Calculated properties

Task: estimate the GW (G₀W₀@HSE06) result for Ca4BiTe2Br [#139].
Answer: computed VBM–CBM gap 2.38 eV

Task: estimate the r2SCAN meta-GGA result for D019 Fe3Sn [#194] (+5.4% shear strain between [11-20] and [0001]).
Answer: computed VBM–CBM gap 0.00 eV

Q: What does HSE06 hybrid DFT give for TaW4N5 [Amm2]?
A: The computed VBM–CBM gap is 0.00 eV.

Q: What does TASK give for Cd4PbSTe4 [#160] (on the lattice of Cd4HgSTe4)?
A: The computed VBM–CBM gap is 1.72 eV.

Q: What does r2SCAN meta-GGA give for Rb2BaPtO4 [#119]?
A: The computed VBM–CBM gap is 0.00 eV.

Task: estimate the HSE06 hybrid DFT result for Ta2Si [P-3m1] (-1% biaxial strain in the (10-10) plane).
Answer: computed VBM–CBM gap 0.00 eV
Measurements on unstrained Ta2Si (I4/mcm) find a band gap of 0 eV (metallic, no gap).

Q: What does GW (G₀W₀@HSE06) give for SiSSe [#46] (at 2 GPa)?
A: The computed VBM–CBM gap is 3.89 eV.

Task: estimate the DFT (PBEsol) result for rock salt MgSe (+3% biaxial strain in the (110) plane).
Answer: computed VBM–CBM gap 1.49 eV
Experimentally, unstrained MgSe (zinc blende, F-43m) has a band gap of 4.05 eV (300 K).

Task: estimate the HLE17 result for ScGe2SbTe5 [#8] (remark: doubtful).
Answer: computed VBM–CBM gap 0.47 eV

Task: estimate the OFR2 result for MoP [#63].
Answer: computed VBM–CBM gap 0.00 eV
As measured, MoP (P-6m2) has a band gap of 0 eV (a metal, no gap).

Task: estimate the HSE06 hybrid DFT result for CaGa2Sb2O7 [#155].
Answer: computed VBM–CBM gap 4.32 eV

Task: estimate the TASK result for Ruddlesden-Popper Ba2SnO4 (+2% uniaxial strain along [110], other dimensions held).
Answer: computed VBM–CBM gap 4.10 eV

Task: estimate the rev-vdW-DF2 result for Al5C3N [P63mc] (+1% uniaxial strain along [11-20], other dimensions held).
Answer: computed VBM–CBM gap 0.87 eV
Measurements on unstrained Al5C3N (alloy, P63/mmc) find a band gap of 2.2 eV.

Task: estimate the DFT-LDA result for CaMg5Se6 [C2/m] (-0.5% biaxial strain in the (100) plane).
Answer: computed VBM–CBM gap 2.01 eV

Q: What does DFT-LDA give for Ni4N [#221] (+2.4% biaxial strain in the (001) plane, other dimensions held)?
A: The computed VBM–CBM gap is 0.00 eV.

Q: What does r2SCAN-L give for Cu2Sn [#225]?
A: The computed VBM–CBM gap is 0.00 eV.

Q: What does HSE06 hybrid DFT give for Ba4SeTe3 [#65] (+1.6% biaxial strain in the (001) plane, other dimensions held)?
A: The computed VBM–CBM gap is 2.41 eV.

Task: estimate the r2SCAN meta-GGA result for TiCuZnCd [Pmmm] (on the lattice of TiCuZnAl).
Answer: computed VBM–CBM gap 0.00 eV

Q: What does HISS give for Mg2In3GaO8 [R-3m]?
A: The computed VBM–CBM gap is 4.62 eV.

Q: What does HSE06 hybrid DFT give for hexagonal Na3P?
A: The computed VBM–CBM gap is 1.14 eV.

Task: estimate the GW (G₀W₀@r2SCAN) result for HgZn2SSe2 [#44].
Answer: computed VBM–CBM gap 1.32 eV

Task: estimate the DD-RSH-CAM result for CdSiP2 [I-42d].
Answer: computed VBM–CBM gap 2.03 eV
In the lab, it shows a band gap of 2.34 eV (chalcopyrite, single crystal, 300 K, optical absorption edge).

Task: estimate the HSE06 hybrid DFT result for Tl2PtBr4Cl2 [#139].
Answer: computed VBM–CBM gap 2.14 eV

Q: What does HSEsol give for ZrTaSi [#139]?
A: The computed VBM–CBM gap is 0.00 eV.